Crystal  Space group  Case  Method  Remark  Result  measured
triple perovskite Ba3CoTa2O9  -  -  r2SCAN+U  -  density 7.87 g/cm³; energy above competing phases -62 meV/atom  -
tetragonal Cu2MgSnSe4  I-4, no. 82  -  r2SCAN  -  bulk modulus 59 GPa  -
monoclinic double perovskite La2MgHfO6 (010)  -  against: GaAs  r2SCAN  about 1.1 eV less on a face of like energy  semilocal ionisation energy 6.29 eV; semilocal electron affinity 1.31 eV  -
triclinic PtAl7F24  P-1, no. 2  -  r2SCAN  -  density 3.70 g/cm³; energy above competing phases 56 meV/atom; cohesive energy 5.12 eV/atom  -
trigonal TaNb2Re3  P-3m1, no. 164  -  r2SCAN  -  net moment 0.0 μB per atom  -
Cu2ThTe3  Cmcm  -  r2SCAN+rVV10  -  net moment 0.0 μB per atom  -
orthorhombic CoNi9 (010)  Cmcm, no. 63  -  r2SCAN  on the Ni side of (010), next to Ni  barrier to splitting gaseous H2O in r2SCAN 0.21 eV; barrier to splitting adsorbed H2O in r2SCAN 0.75 eV; transition-state energy for splitting H2O in r2SCAN 0.21 eV; energy of H2O's fragments side by side in r2SCAN -0.79 eV  -
tetragonal ordered Ga0.75Al0.25N (102)  I-42m, no. 121  -  r2SCAN  -  ionization potential 5.9 eV  -
trigonal Ta2N3  P-3m1, no. 164  -  r2SCAN  -  density 10.90 g/cm³; energy above competing phases 317 meV/atom; cohesive energy 7.03 eV/atom; states at Fermi level 0.48 per eV per atom  -
BaSO4  Pnma  -  r2SCAN  -  volume 15 Å³ per atom  volume 14.44 Å³/atom (293 K, diffraction)
monoclinic Bi2CoIrSe2  P2_1, no. 4  -  r2SCAN+rVV10  -  energy of formation -0.2 eV per atom  -
scheelite-type SrMoO4  I41/a  -  HSE06  -  calculated band gap 5.2 eV  -
Ga3AlP4  I-42m  (001) surface  r2SCAN  -  surface energy 1.2 J/m²  -
monoclinic Ga2TaSbO8  P2/c, no. 13  carriers: electrons  HSE06 with spin-orbit coupling where it matters, at 300 K  -  density-of-states mass of the electrons in HSE06 0.46 mₑ  -
tetragonal Ba4Cu3ReO12  I4/mmm, no. 139  -  r2SCAN+U  -  density 6.99 g/cm³; energy above competing phases 116 meV/atom; states at Fermi level 0.38 per eV per atom  -
tetragonal LaZr2VO8 (112)  I-42m, no. 121  -  r2SCAN  -  surface energy 1.1 J/m²  -